crystal	space group	system	functional	remark	result	lab value
LaIrNi<sub>2</sub>	R3m, #160	-	HISS+SOC	-	DOS near E<sub>F</sub> (about ±0.2 eV) 0.361 states/eV per atom; Fermi-surface average of v<sub>F</sub> 5.445 10⁵ m/s	-
BiSbSe<sub>3</sub>	Cm, #8	-	PET-MAD-S 1.6+D3(BJ) (machine-learned potential)	-	bulk modulus K 33 GPa	-
ZrInTe	P4/nmm, #129	I-for-Te substitution (I<sub>Te</sub>), 1 out of 8	r2SCAN	-	substitution energy E<sub>sub</sub> 0.40 eV	-
Ca<sub>2</sub>La<sub>3</sub>Sn<sub>3</sub>	P6<sub>3</sub>/mcm, #193	-	HSE06	doubtful: the average over energy may be far from the value at the Fermi level itself, and can even change the other way	DOS near E<sub>F</sub> (about ±0.4 eV) 0.399 states/eV per atom	-
YNi2SiP	I4mm	(100) surface, 7.7 Å film	PBEsol	-	surface energy σ 1.94 J m-2	-
PbN2S2	P212121	Cl substituting for S (1-fold site), 1 in 16	PET-MAD-S 1.6 (machine-learned potential)	doubtful: it includes the strain energy of another functional's geometry	substitution energy E<sub>sub</sub> 0.77 eV	-
HgZnSeTe	P-4m2, #115	Ga-for-Zn substitution (Ga<sub>Zn</sub>) (next to 4 Se), 1 out of 8	HSE06	-	computed width of the largest electronic gap close to E<sub>F</sub> 0.436 eV; computed energy gap between occupied and unoccupied states 0.000 eV	-
perite PbBiO<sub>2</sub>Cl	-	-	r2SCAN	-	computed VBM–CBM gap 2.57 eV	optical gap = 2.45 eV (at an unstated temperature, by diffuse reflectance, on a powder)
Zr<sub>2</sub>TiC<sub>3</sub>	I4/mmm, #139	-	r2SCAN	-	DOS near E<sub>F</sub> (about ±0.4 eV) 0.136 states/eV per atom	-
YNiIn	P31m, #157	Hf-for-Y substitution (Hf<sub>Y</sub>), 1 out of 9	rev-vdW-DF2	doubtful: it includes the strain energy of another functional's geometry	substitution energy E<sub>sub</sub> 0.52 eV	-
La2W2O9	P-1	Se substituting for W (5-fold site), 1 in 4	r2SCAN	-	substitution energy E<sub>sub</sub> 6.69 eV	-
CdO (10-10) surface	P6<sub>3</sub>/m, #176	slab thickness = 4.9 Å	r2SCAN	-	average distance from each atom to its closest neighbor 2.060 Å; film thickness measured between the outermost atomic centers 2.573 Å; minimum atomic pair distance r<sub>min</sub> 2.055 Å	-
YScPd	Pnma, #62	Co-for-Pd substitution (Co<sub>Pd</sub>), 1 out of 8	r2SCAN	-	DOS near E<sub>F</sub> (about ±0.4 eV) 1.030 states/eV per atom	-
MgPd5Al2	Fmmm	-	PBEsol	-	volume per atom 14.5 Å³ per atom	-
Ag9ZnAl2	P4/mmm	Cu substituting for Ag (site 3 of 4), 1 in 18	r2SCAN	-	DOS near E<sub>F</sub> (about ±0.4 eV) 0.277 states/eV per atom	-
Sr<sub>2</sub>CuSi	R3m, #160	-	optB88-vdW	-	DOS near E<sub>F</sub> (about ±0.4 eV) 0.619 states/eV per atom	-
Mg<sub>2</sub>BN<sub>2</sub>Br (001) surface	C2/c, #15	slab thickness = 12.2 Å	HSE12s	-	VBM depth below vacuum 6.75 eV	-
β-Zn<sub>2</sub>V<sub>2</sub>O<sub>7</sub>	-	-	PBEsol	-	volume per atom 12.0 Å³ per atom	volume = 12.71 Å³/atom (diffraction)
La<sub>2</sub>CoNiO<sub>6</sub>	R-3, #148	Sn-for-Ni substitution (Sn<sub>Ni</sub>), 1 out of 4	SOGGA	doubtful: the moment doesn't fit the electron count, so bands are partly filled on this k-mesh	computed energy gap between occupied and unoccupied states 0.000 eV	-
HfFeIrGa	F-43m, #216	-	r2SCAN	-	volume per atom 14.5 Å³ per atom	-
BaIrSbO<sub>6</sub> (11-20) surface	P312, #149	slab thickness = 10.6 Å	vdW-DF-cx	doubtful: it includes the strain energy of another functional's geometry	surface energy σ 1.01 J m-2	-
Sc<sub>2</sub>TiVO<sub>6</sub>	R3, #146	Hf-for-Sc substitution (Hf<sub>Sc</sub>) (site 2 of 2), doped with 12.5% hafnium	PBEsol	not the ground state	total magnetic moment per cell 11 Bohr magnetons; highest spin moment of any atom 1.820 Bohr magnetons	-
Bi<sub>5</sub>Sb<sub>7</sub>	Cm, #8	-	PBEsol+D3(BJ)	doubtful: it includes the strain energy of another functional's geometry	heat of formation 0.07 eV atom⁻¹	-
TiCo<sub>7</sub>Al<sub>8</sub>	Fd-3m, #227	dopants on mutually distant sites	r²SCAN+rVV10	doubtful	DOS near E<sub>F</sub> (about ±0.4 eV) 0.447 states/eV per atom; electron spin polarization in an energy window around E<sub>F</sub> 45.07 %; total magnetic moment per cell 6.07 Bohr magnetons; highest spin moment of any atom 0.864 Bohr magnetons	-
Zr10Ga6C	P-31m	-	PET-OMAD-S (machine-learned potential)	-	heat of formation -0.66 eV atom⁻¹	-
YScZn<sub>6</sub>	P4/mmm, #123	Au-for-Zn substitution (Au<sub>Zn</sub>) (next to 2 Sc, 2 Y and 10 Zn), 1 out of 24	HISS	-	DOS near E<sub>F</sub> (about ±0.4 eV) 0.224 states/eV per atom	-
ScPo (11-20) surface	P6<sub>3</sub>/mmc, #194	slab thickness = 6.0 Å	PBEsol	-	DOS near E<sub>F</sub> (about ±0.2 eV) 0.831 states/eV per atom	-
ZnHg2BiI3	Pm	-	LDA	doubtful: it includes the strain energy of another functional's geometry	heat of formation -0.37 eV atom⁻¹	-
Ta<sub>2</sub>O<sub>5</sub>	Cmmm, #65	H-for-O substitution (H<sub>O</sub>) (site 3 of 3), doped with 20% hydrogen	r²SCAN+D3(BJ)	-	computed width of the largest electronic gap close to E<sub>F</sub> 2.602 eV; computed energy gap between occupied and unoccupied states 0.000 eV	undoped Ta2O5 (phase not stated): band gap = 4.0 eV
Ni<sub>2</sub>Cu<sub>2</sub>Al<sub>3</sub>	R3m, #160	-	PBEsol	without LO-TO splitting	top zone-centre optical mode 372 1/cm	-
CdZn<sub>2</sub>STe<sub>2</sub> (100) surface	I-4m2, #119	slab thickness = 4.2 Å	HSE06	-	VBM depth below vacuum 5.57 eV	-
MoVSe<sub>2</sub>Te<sub>2</sub>	Pm, #6	sheet, 2-layer	rVV10	-	DOS near E<sub>F</sub> (about ±0.2 eV) 0.583 states/eV per atom; electron spin polarization in an energy window around E<sub>F</sub> -32.15 %; highest spin moment of any atom 0.714 Bohr magnetons	-